Calculated properties

Compound, Symmetry, Case, Theory, Result, measured
orthorhombic LiSrSb, No. 62, -, DFT-LDA, a 7.860 angstrom; unit-cell parameter b 4.740 angstrom; cell parameter along the c axis 8.252 angstrom; D_calc 4.673 g cm⁻³; mean distance to the closest neighbouring atom 2.938 angstrom; shortest nearest-neighbor distance 2.796 angstrom, "a = 8.044, b = 4.816, c = 8.455 Å (diffraction, on the paper's own axes)"
low quartz (silicon(IV) oxide), -, -, GGA-PBE, a 5.023 angstrom; cell parameter along the c axis 5.511 angstrom; D_calc 2.486 g cm⁻³; mean distance to the closest neighbouring atom 1.625 angstrom; average distance d_avg from Si to the 4 nearest atoms 1.627 angstrom, "a = 4.913 Å (low quartz (α-quartz)), density = 2.66 g/cm³ (quartz (low), X-ray density)"
tetragonal Ba₂SrSn₃O₉, No. 123, "vanadium substituting for Sn (site 1 of 2), 1 out of 6", GGA-PBEsol, a 4.083 angstrom; cell parameter along the c axis 12.17 angstrom; mean dopant-site bond length (CN = 6) 1.951 angstrom; relative change in mean atomic volume -2.130 %, -
trigonal HfSiC₂, No. 156, -, GGA-PBE, a 3.321 angstrom; cell parameter along the c axis 16.74 angstrom, -